## TaNbPt3 (space group Cmcm)
r²SCAN-L results
calculated bandgap: 0.00 eV

## HfZrSe$_{3}$Te (space group P3m1), (0001) plane strained biaxially by +2%
optPBE-vdW results
calculated bandgap: 0.00 eV

## PtAu$_{3}$ (space group P4/mmm), in the NiAu$_{3}$ lattice
HSE12s results
calculated bandgap: 0.00 eV

## LiAg$_{3}$I$_{4}$ (space group I$\bar{4}$2m), (001) plane strained biaxially by +3%
HISS+SOC results
calculated bandgap: 3.15 eV

## ZrTa$_{2}$Pd$_{3}$Zn$_{6}$ (space group Imm2)
HSE06 results
calculated bandgap: 0.00 eV

## Fr$_{2}$Cu$_{2}$TiTe$_{4}$ (space group C222)
HSE06 results
calculated bandgap: 1.65 eV

## Ba$_{3}$CaSe$_{4}$ (space group P4/mmm), -1.5% axial strain in the [110] direction
RS-DDH results
calculated bandgap: 3.12 eV

## YPdGe$_{2}$ (space group R$\bar{3}$m)
HSEsol results
calculated bandgap: 0.00 eV

## LiYRhSb (space group F-43m), on the lattice of LiScRhSb
HSE06 results
calculated bandgap: 1.28 eV

## NaAgTe (space group P6$_{3}$/mmc)
LDA+SOC results
calculated bandgap: 0.00 eV

## Sr2NCl (space group R-3m)
GGA-PBEsol results
calculated bandgap: 1.78 eV

## aluminum indium tungsten oxide (AlInWO6) (space group P312), (10-10) biaxial strain, ε = -2%
PBE0 results
calculated bandgap: 4.46 eV

## IrNiSb (space group P4/nmm)
HSEsol results
calculated bandgap: 0.00 eV

## ZrPtCoZn (space group I$\bar{4}$m2)
HSE06 results
calculated bandgap: 0.00 eV

## Nb$_{2}$Ru (space group P$\bar{3}$m1), 4 GPa
HSE06 results
calculated bandgap: 0.00 eV

## NbCdBr$_{4}$ (space group C2/m)
HISS+SOC results
calculated bandgap: 0.00 eV

## wurtzite BeS (space group P63mc), -1.5% biaxial strain in the (11-20) plane
r²SCAN results
calculated bandgap: 4.02 eV
measured: unstrained BeS (F-43m): band gap 5.5 eV

## Zr2VN (space group Immm)
HISS results
calculated bandgap: 0.00 eV

## CoPdO$_{2}$ (space group R$\bar{3}$m), in the RhPdO$_{2}$ lattice
HSE06 results
calculated bandgap: 0.00 eV
measured: unstrained CoPdO2 (delafossite, R-3m): band gap 0 eV (metallic, no gap)

## NaScS2 (space group R-3m)
r²SCAN results
calculated bandgap: 2.06 eV

## NiPt$_{3}$Co$_{4}$ (space group C222)
HSE06 results
remark: doubtful: the cell isn't fully relaxed
calculated bandgap: 0.00 eV

## BaSrZn$_{4}$ (space group Imm2)
HSE06 results
calculated bandgap: 0.00 eV

## Y$_{2}$CrN (space group C2/m)
HSEsol results
calculated bandgap: 0.00 eV

## Mo$_{3}$W$_{5}$ (space group Cmmm), in the Ta$_{3}$W$_{5}$ lattice
SCAN results
calculated bandgap: 0.00 eV